Calculated properties

ordered W<sub>0.5</sub>Mo<sub>0.5</sub>S<sub>2</sub> (R3m) by LDA -> volume 17.1 Å³/atom
zinc-blende magnesium selenide (F-43m), +1.2% biaxial strain in the (111) plane by PBEsol+D3(BJ) -> volume 25.7 Å³/atom
In<sub>2</sub>ScGaN<sub>4</sub> (Cm), -1% biaxial strain in the (100) plane by r²SCAN -> volume 11.4 Å³/atom
In<sub>8</sub>PAs<sub>5</sub>Sb<sub>2</sub> (R3m) by r²SCAN -> volume 29.8 Å³/atom
SrAgZnGa (Cm) by PBEsol (remark: doubtful: it relaxed to a cell whose proportions differ from the given one's by over 8%) -> volume 23.1 Å³/atom
ordered Mg<sub>3</sub>In<sub>0.5</sub>Al<sub>0.5</sub> (Amm2) by HSE06 -> volume 21.9 Å³/atom
Ga<sub>4</sub>Mn (Im-3m), at 4 GPa by HSE06 -> volume 17.2 Å³/atom
stannite-type copper zinc germanium sulfide by r2SCAN+SOC -> volume 18.5 Å³/atom
C54 titanium digermanide by MS2 -> volume 15.5 Å³/atom; vs experiment: volume = 15.97 Å³/atom (diffraction)
SeOF<sub>2</sub> (seleninyl fluoride) (Pca2<sub>1</sub>), at 2 GPa by rVV10 -> volume 14.4 Å³/atom; vs experiment: SeOF2 (Pca21) at ambient pressure: volume = 16.44 Å³/atom (diffraction)
MnNb<sub>2</sub>Ta (Immm) by PBEsol -> volume 15.7 Å³/atom
monoclinic nickel diphosphide by LDA -> volume 13.9 Å³/atom; vs experiment: volume = 14.59 Å³/atom (diffraction)
Ni2Cu2Al (I4/mmm) by r²SCAN -> volume 11.3 Å³/atom
TiCu<sub>3</sub>LiTe<sub>4</sub> (P-43m), +3% biaxial strain in the (111) plane by PBEsol -> volume 24.7 Å³/atom
Sc2N (P63mc) by HSE12 -> volume 15.9 Å³/atom
ZnHg<sub>2</sub>MgTe<sub>4</sub> (R3m) by r²SCAN -> volume 33.3 Å³/atom
NbIrZn (P-6m2) by GAM -> volume 15.5 Å³/atom
Cu<sub>2</sub>LaMg<sub>2</sub> (I4/mmm) by PET-OMat-S (machine-learned potential) -> volume 21.3 Å³/atom
Y<sub>2</sub>SiSe (I4<sub>1</sub>/amd) by MACE-MPA-0 (machine-learned potential) -> volume 24.8 Å³/atom
NbLiK<sub>2</sub>O<sub>4</sub> (I-4) by PBEsol -> volume 16.2 Å³/atom
VCoGe (P63/mmc), -1.6% biaxial strain in the (0001) plane by vdW-DF3-opt1 -> volume 11.9 Å³/atom
ScAgO<sub>2</sub> (P6<sub>3</sub>/mmc) by r²SCAN -> volume 13.9 Å³/atom
PtMoNb<sub>2</sub> (Fm-3m) by MS2 -> volume 16.6 Å³/atom
ordered SnSe<sub>0.75</sub>Te<sub>0.25</sub> (R-3m) by GAM -> volume 31.9 Å³/atom
BiInTi<sub>6</sub> (Pm-3) by LDA -> volume 17.1 Å³/atom
HfZrMoRh (P4mm) by SevenNet-0 (machine-learned potential) -> volume 18.3 Å³/atom
2H-CuScO<sub>2</sub> by LDA -> volume 12.2 Å³/atom; vs experiment: volume = 12.79 Å³/atom (300 K, diffraction)
YScAg (I4mm) by OFR2 -> volume 23.8 Å³/atom
MoScC<sub>2</sub> (P6<sub>3</sub>/mmc) by PET-MAD-S 1.6 (machine-learned potential) -> volume 11.1 Å³/atom
Ti<sub>2</sub>N (dititanium nitride) (R-3m), at 8 GPa by r²SCAN -> volume 12.0 Å³/atom; vs experiment: Ti2N (I41/amd) at ambient pressure: volume = 12.58 Å³/atom (diffraction)
AuIn<sub>2</sub>LaO<sub>6</sub> (P-1) by r2SCAN0+SOC -> volume 13.5 Å³/atom
K2MgC2O6 (R-3m) by TPSS -> volume 12.6 Å³/atom